Task: estimate the r²SCAN result for stannite Cu2HgSnTe4.
Answer: a-axis lattice constant 6.259 Å, length of lattice vector c 12.37 Å, theoretical density 6.560 g/cm³ and average nearest-neighbor distance 2.644 Å
Experiment gives Cu2HgSnTe4 (I-42m) a = 6.191 Å (tetragonal) and a density of 6.81 g/cm³ (tetragonal, calculated from lattice parameters, X-ray diffraction).

Q: What does PET-OMAD-S (machine-learned potential) give for NaCl-type tin arsenide (under 3 GPa)?
A: The aggregate compressional wave velocity V$_{P}$ is 4.165 km/s, the speed of sound (shear waves, polycrystal) is 2.097 km/s and the θ$_{D}$ from elastic constants is 248.5 K.
In the lab, SnAs (Fm-3m) at ambient pressure shows a Debye temperature of 204 K (single crystal, calorimetric, T^3 term of low-temperature specific heat).

Task: estimate the MACE-MPA-0 (machine-learned potential) result for monoclinic ordered CdSiP$_{0.5}$Sb$_{1.5}$ (space group C2).
Answer: E$_{form}$ 0.0 eV per atom

Task: estimate the LDA result for tetragonal Pd$_{2}$AgSn (space group P4/mmm).
Answer: V/N 16 Å^3/atom

Task: estimate the rigid-ion Morse (force field) result for orthorhombic zinc metagermanate (space group Amm2).
Answer: V/N 14 Å^3/atom

Q: What does PET-OMat-S (machine-learned potential) give for TiTaGe2 (space group Pmmm)?
A: The V/N is 17 Å^3/atom.

Task: estimate the GGA-PBEsol result for rhombohedral LiCa$_{2}$AgBr$_{6}$ (space group R3) (uniaxial strain ε = +1.5% along [1-100]).
Answer: strain energy E$_{s}$ 0.417 meV/atom and uniaxial stress (tension positive) 0.320 GPa

Q: What does N12 give for Pt7Ag (space group Fm-3m)?
A: The bulk modulus B is 241 GPa.